Calculated properties

PBE predicts that Eu3GdNaS5 (Cm) has a largest site-resolved magnetic moment of 6.74 μB, a magnetization of 0.67 T, a magnitude of the spin polarization at the Fermi level of 85 % and a ferromagnetic stabilization energy relative to the lowest competing magnetic order of -7 meV per magnetic atom.
r2SCAN gives MoBe4C3 (P63/mmc) an average volume per atom of 7.5 A^3/atom.
r2SCAN+D4 gives I5NbZr (P-1) an average volume per atom of 34.5 A^3/atom.
r2SCAN+rVV10 predicts that Ca2C6S (R-3m) has a density ρ of 2.55 g/cm^3 and an energy relative to competing phases of 10 meV/atom.
HSE06 gives double perovskite Cl6Cs2LiLu a calculated direct gap E_g^dir of 6.75 eV.
r2SCAN gives AgCl3Na2 (I4/mmm) a density ρ of 3.31 g/cm^3, an energy relative to competing phases of 1 meV/atom and a cohesive energy of the solid of 3.10 eV/atom.
PBE gives Heusler Ni2MnSb (Fm-3m) a largest site-resolved magnetic moment of 3.55 μB, a magnetization of 0.83 T, a magnitude of the spin polarization at the Fermi level of 12 % and a ferromagnetic stabilization energy relative to the lowest competing magnetic order of 44 meV per magnetic atom. In the lab, it shows a saturation moment per atom of 0.825 μB.
r2SCAN predicts that ScAgSn (P63mc) has an average volume per atom of 21.5 A^3/atom. Experimentally, ScAgSn (P-62m) has a volume of 20.94 Å³/atom (293 K, diffraction).
r2SCAN gives AgBiLi2 (F-43m) a calculated E_gap of 0.00 eV.
PBE gives PRe3 (I-42m) a magnetic moment per atom of 0.00 μB per atom.
r2SCAN predicts that H7Mg2Tc (C2/c) has a magnetic moment per atom of 0.00 μB per atom.
r2SCAN gives CdF6K2Pd (P4/mmm) an average volume per atom of 16.2 A^3/atom.
r2SCAN predicts that Ga12Li5Sr2 (R-3m) has a magnetic moment per atom of 0.00 μB per atom.
r2SCAN+D4 gives chalcostibite CuS2Sb a magnetic moment per atom of 0.00 μB per atom.
PBE predicts that Cl8CrTi (F-43m) has an E_form of -1.32 eV/atom.
r2SCAN predicts that BiGd3In3Ir2 (P-6) has a shear modulus of 42 GPa and a Young modulus of 110 GPa.